Ag in C2/m, -1.2% biaxial strain in the (001) plane / LDA / mean atomic volume 16.2 Å^3/atom [expt.: unstrained Ag (Fm-3m): volume 16.87 Å³/atom (diffraction)]
orthorhombic W₂TeO₉ in Cmmm, #65 / HSE06@PBE / computed band-gap energy 2.81 eV
trigonal Mo₂Nb₂SSe₇ in P3m1, #156, biaxially strained by +1% in the (0001) plane / PBE+D3(BJ) (remark: doubtful) / density of states N(E) averaged over approximately E_F ± 0.4 eV 0.382 states/eV per atom
VZr in Pm-3m, +2.4% uniaxial strain along [001] / MACE-MPA-0 (machine-learned potential) / strain energy 2.889 meV per atom / σ (uniaxial, tension positive) 2.099 GPa
orthorhombic RhCoRbF₆ in Imma, #74 / r²SCAN / highest spin magnetic moment among all atomic sites 2.750 Bohr magnetons
PtTe2 in P-3m1, -1.5% biaxial strain in the (10-10) plane, other dimensions held / PBE+SOC / computed band-gap energy 0.00 eV [expt.: PtTe2 (layered 1T, P-3m1): band gap 0.5 eV (monolayer, scanning tunneling spectroscopy)]
tetragonal TiZr₃O₈ in I-42m, #121, biaxially strained by +1% in the (110) plane / PBEsol / strain component in the direction normal to (110) -1.395 %
SbB3N4 in C2/m / LDA / enthalpy of formation -0.99 eV per atom
gamma AlTi / r²SCAN / mean atomic volume 16.0 Å^3/atom
tetragonal Nb₂TlCsO₇ in P4/mmm, #123, at 8 GPa / optB88-vdW / density of states N(E) averaged over approximately E_F ± 0.4 eV 0.243 states/eV per atom
trigonal GeSi₅C₆ in P3m1, #156 / r2SCAN+SOC / harmonic mean of the directional hole effective masses 0.589 m_e
rhombohedral SnMg₂SiO₆ in R3, #146 / rigid-ion Morse (force field) / bulk elastic modulus 163 GPa
tetragonal ZnCdTe₂ in P-4m2, #115, +0.8% axial strain in the [001] direction / PBE / computed minimum direct band gap 0.701 eV
cubic MnBiO₃ in Pm-3m, #221 / LDA / spin polarisation near the Fermi level 0.52 % / highest spin magnetic moment among all atomic sites 3.626 Bohr magnetons [expt.: MnBiO3 (monoclinic perovskite, C2): ordered moment 3.2 μB (for Mn, 20 K, neutron powder diffraction)]
B20 NiSi in P2₁3, #198 / AM05 / computed band-gap energy 0.00 eV [expt.: NiSi (Pnma): band gap 0 eV (a metal, no gap)]
MgZn4S5 in R3m / PBE / elastic stiffness constant C13 38.55 GPa / elastic stiffness constant C33 123.3 GPa / elastic stiffness constant C44 23.91 GPa / ν_VRH 0.308 / polycrystalline P-wave velocity 5.407 km s⁻¹ / polycrystalline transverse sound velocity 2.847 km s⁻¹